| Compound | Symmetry | Method | Result | expt. |
|---|---|---|---|---|
| cubic CdF2 | - | RPBE | lattice constant a 5.574 Å | a = 5.393 Å (300 K) |
| rutile CrO2 | P42/mnm | optB88-vdW | lattice constant a 4.429 Å; lattice constant c 2.920 Å | a = 4.41, c = 2.91 Å (tetragonal) |